DFT results

hexagonal lithium niobite (11-20) [No. 194], 5.8 Å film; DFT (r2SCAN); ionization potential (IP): 2.74 eV
trigonal AlGaNAs [No. 156]; PBE+D2; density of electronic states g(E) within roughly 0.4 eV on either side of the Fermi level: 0.086 states/eV per atom
monoclinic sodium perrhenate [No. 15], neutral vacant Na site, 24-atom cell; DFT (r2SCAN); avg. 1NN radial relaxation around the defect (+ outward, − inward): 0.064 Å; largest displacement magnitude among host-lattice atoms: 0.124 Å
CdZnS2 [P3m1], (11-20) surface, 7.9 Å film; DFT (PBEsol); computed band-gap energy: 2.15 eV
rhombohedral Al6WO12 (aluminum tungsten oxide) [No. 148]; DFT (r2SCAN); E_form: -3.01 eV per atom
wurtzite indium(III) antimonide (11-20) [No. 186], 4.6 Å film; DFT (PBEsol); ionization potential (IP): 5.03 eV [expt.: InSb (F-43m): ionisation energy = 4.9 eV]
rhombohedral Ga3In2PAs4 [No. 160]; r2SCAN+D3(BJ); computed band-gap energy: 0.39 eV
Sr5Ta2Nb2O15 [P-3m1]; DFT (r2SCAN); direction-averaged hole mass m_h (harmonic mean): 1.438 mₑ
orthorhombic SnGeO4 [No. 65], neutral vacant O site (next to 1 Ge and 2 Sn), 24-atom cell; HSE06@PBE; computed widest band gap in the vicinity of the Fermi level: 2.467 eV; computed E_LUMO − E_HOMO: 2.467 eV
tetragonal silicon dioxide [No. 140], neutral vacant Si site, 24-atom cell; DFT (PBE); total spin moment m_s of the cell: 4 μB; largest on-site spin moment: 0.966 μB
ScAlN2 [R-3m], neutral Sc vacancy, 28-atom cell; DFT (PBEsol) (remark: doubtful: the moment doesn't fit the electron count, so bands are partly filled on this k-mesh); total spin moment m_s of the cell: 0.523 μB; largest on-site spin moment: 0.046 μB
trigonal Sn3S5Se [No. 156], substitutional Cl impurity at the S site (site 1 of 5), 1 in 20; PBE+D3(BJ); a-axis lattice constant: 3.706 Å; length of lattice vector c: 17.60 Å; average of the 3 shortest interatomic distances from the doping site: 2.767 Å; relative change in mean atomic volume: 0.440 %
GeSiO4 [C2221], (110) surface, 10.2 Å film; DFT (PBE); electron affinity χ: 4.41 eV
rhombohedral Al2In3AsSb4 (11-20) [No. 160], 6.7 Å film; DFT (PBEsol); average nearest-neighbor distance: 2.675 Å; separation of the film's two opposite outermost atomic planes: 5.216 Å; separation of the closest pair of atoms: 2.477 Å
hexagonal HfSTe [No. 187], neutral Te-on-S antisite, 24-atom cell; PBE+D3(BJ); avg. 1NN radial relaxation around the defect (+ outward, − inward): 0.130 Å; largest displacement magnitude among host-lattice atoms: 0.157 Å
RuO2 [P42/mnm], (100) surface, 4.5 Å film; vdW-DF-C09; electron work function: 5.51 eV [expt.: RuO2 (P42/mnm): work function = 4.8 eV]
hexagonal close-packed nickel (0001), 10.2 Å film; DFT (LDA); surface energy σ: 2.40 J m⁻² [expt.: Ni (Fm-3m): mean surface energy = 1.73 J/m²]
ilmenite-type sodium niobium oxide; hybrid DFT (HSE06); computed band-gap energy: 5.70 eV [expt.: NaNbO3 (Pbcm): band gap = 3.78 eV (295 K, spectroscopic ellipsometry)]
rhombohedral GeBi2Te4 [No. 166], substitutional Br impurity at the Te site (3-fold site), 1 in 16; r2SCAN+rVV10; a-axis lattice constant: 4.364 Å; length of lattice vector c: 41.46 Å; average of the 3 shortest interatomic distances from the doping site: 3.100 Å; relative change in mean atomic volume: -0.101 %
rhombohedral Tl-Ga-Al compound TlGa3Al4 [No. 166]; MACE-MPA-0 (machine-learned potential); B_0: 48 GPa
cubic gallium(III) phosphide (110), 7.8 Å film; HSE06@PBE; computed band-gap energy: 1.96 eV [expt.: bulk GaP (F-43m): band gap = 2.26 eV (approximate)]
FePtNi4 [P3m1]; DFT (PBEsol); E_form: 0.05 eV per atom
monoclinic Ga4SeS3 [No. 8]; SevenNet-0+D3(BJ) (machine-learned potential); min. optical phonon freq. at Γ (imag. as negative): 47.86 1/cm
cubic nickel germanate [No. 227]; MACE-MPA-0 (machine-learned potential); average volume per atom: 10.4 A^3/atom